| Formula | Symmetry | System | Method | Remark | Result | expt. |
|---|---|---|---|---|---|---|
| Cd4Hg2SeSTe4 | C222 | +0.5% biaxial strain in the (001) plane | DFT (PBEsol) | - | calculated band gap 0.00 eV | - |
| monoclinic GeOTe | P21/m | - | hybrid DFT (HSE06) | doubtful: it includes the strain energy of another functional's geometry | energy of formation -0.51 eV per atom | - |
| tetragonal Na2HCl | P4/mmm | - | DFT (LDA) | - | onset of strong absorption (10 per μm) 3.898 eV; reflectance at 589 nm 8.619 %; refractive index at 589 nm 1.831; extinction coefficient at 589 nm 0.000; refractive index at 193 nm 1.250; extinction coefficient at 193 nm 0.817 | - |
| cubic Ta3Ni | Pm-3n | - | hybrid DFT (HSE06) | - | volume 16.2 Å³ per atom | - |
| Sr3ZnO4 | Amm2 | - | hybrid DFT (HSE06) | - | onset of strong absorption (10 per μm) 4.433 eV; reflectance at 589 nm 7.877 %; refractive index at 589 nm 1.780; extinction coefficient at 589 nm 0.000; refractive index at 193 nm 2.085; extinction coefficient at 193 nm 0.322 | - |
| Zr6GaAl | P-6m2 | - | MACE-MPA-0 (machine-learned potential) | - | shear modulus (Hill average) 32.84 GPa; Young's modulus (Hill average) 89.44 GPa; elastic constant C11 147.6 GPa; elastic constant C12 115.6 GPa; elastic constant C13 66.74 GPa; elastic constant C33 178.8 GPa | - |
| RhAgNiAl5 | P3m1 | at 4 GPa | mBEEF | - | density of states within about 0.2 eV of the Fermi level 0.216 states/eV per atom | - |
| tetragonal ordered PtNiGe0.5Si0.5 | P4mm | - | PBEsol+DMFT | - | calculated band gap 0.00 eV | - |
| hexagonal UCoAl4 | P-62m | +3% uniaxial strain along [0001] | PBEsol+SOC | doubtful | density of states within about 0.4 eV of the Fermi level 1.152 states/eV per atom; largest spin moment on one atom 1.084 μB; largest orbital moment on one atom, in size 1.158 μB | - |
| hexagonal ZrCuAl | P-62m | - | DFT (PBEsol) | - | bulk modulus 133 GPa | - |
| rhombohedral Hf4N3 | R-3m | +3% biaxial strain in the (0001) plane, other dimensions held | DFT (r2SCAN) | - | mean distance to the nearest neighbour 2.285 Å; shortest distance from N to its first shell of neighbours 2.257 Å; longest distance from N to its first shell of neighbours 2.330 Å | - |
| rhombohedral Mg2ScSbO6 | R3 | - | WC | doubtful: it includes the strain energy of another functional's geometry | energy of formation -2.54 eV per atom | - |
| cubic IrPb2 | Fm-3m | - | DFT (r2SCAN) | - | volume 24.3 Å³ per atom | - |
| tetragonal Pt5AgSi | P4/mmm | - | HISS+SOC | - | density of states within about 0.2 eV of the Fermi level 0.487 states/eV per atom | - |
| rhombohedral Hf2Ti2NbN5 | R-3m | -1.2% biaxial strain in the (0001) plane | DFT (PBEsol) | - | volume 10.3 Å³ per atom | - |
| LuScH2Br4 | P-6 | - | SevenNet-l3i5+D3(BJ) (machine-learned potential) | - | bulk modulus 37 GPa | - |
| tetragonal Au2MnGeSe4 | I-42m | - | hybrid DFT (HSE06) | - | density of states within about 0.2 eV of the Fermi level 0.009 states/eV per atom; largest spin moment on one atom 4.575 μB | - |
| Co2C | Pnnm | +1.6% uniaxial strain along [001] | DFT (PBEsol) | - | density of states within about 0.2 eV of the Fermi level 0.934 states/eV per atom; energy relative to the unstrained cell 2.068 meV/atom; uniaxial stress, positive in tension 4.972 GPa | - |
| monoclinic K3AsP2 | C2/c | +1.6% uniaxial strain along [100] | vdW-DF | - | volume 34.8 Å³ per atom | - |
| tetragonal Pu2InSi | P4/mmm | - | DFT (PBEsol) | not the ground state | net moment 0.00 μB per atom | - |
| trigonal RbFeO6I | P312 | at 10 GPa | MACE-MPA-0 (machine-learned potential) | - | volume 14.0 Å³ per atom | - |
| orthorhombic SO2 | Aea2 | at 1.5 GPa | HSE06+D3 | - | volume 16.5 Å³ per atom | SO2 (Aea2) at ambient pressure: volume 18.45 Å³/atom (143 K, diffraction) |
| rhombohedral ordered Hf0.5Ti0.5NiSi | R3m | -1.5% biaxial strain in the (0001) plane | DFT (r2SCAN) | - | volume 14.7 Å³ per atom | - |
| triclinic C14H14N4O4 | P-1 | -1.5% biaxial strain in the (001) plane | r2SCAN+rVV10 | - | volume 8.9 Å³ per atom | unstrained C14H14N4O4 (P-1): volume 9.93 Å³/atom (298 K, diffraction) |
| triclinic C5H4N2O3S2 | P-1 | - | HSE06+D3 | - | lattice constant a 5.795 Å; lattice constant b 7.387 Å; lattice constant c 9.165 Å; density 1.901 g/cm³; mean distance to the nearest neighbour 1.230 Å | a = 5.833, b = 7.459, c = 9.197 Å (293 K, X-ray diffraction, on the paper's own axes) |
| Ag3InAl2Se6 | I212121 | - | SG4 | doubtful: it includes the strain energy of another functional's geometry | energy of formation -0.45 eV per atom | - |
| Ru2Co11NiZn2 | I4/mmm | +2% biaxial strain in the (001) plane, other dimensions held | PET-OMat-S (machine-learned potential) | - | energy relative to the unstrained cell 8.395 meV/atom; mean in-plane stress, positive in tension 5.690 GPa | - |
| rhombohedral ordered GeS0.5Se0.25Te0.25 | R3m | - | DFT (PBEsol) | doubtful: it relaxed to a cell whose proportions differ from the given one's by over 8% | calculated smallest direct gap 0.305 eV | - |
| monoclinic PtTaSe4 | C2/m | - | MS-PBEl | - | density of states within about 0.2 eV of the Fermi level 0.510 states/eV per atom | - |
| triclinic C20H16Br4FeS8Se8 | P-1 | +1% uniaxial strain along [010] | optB88-vdW | - | net moment 0.08 μB per atom | - |
| β-Zn2V2O7 | C2/m | +5.4% shear strain between [010] and [100] | DFT (r2SCAN) | doubtful | hole mass (harmonic mean over directions) 2.393 m_e | - |
| trigonal In6TeSe2S3 | P3m1 | - | r2SCAN+D3(BJ) | - | calculated band gap 0.39 eV | - |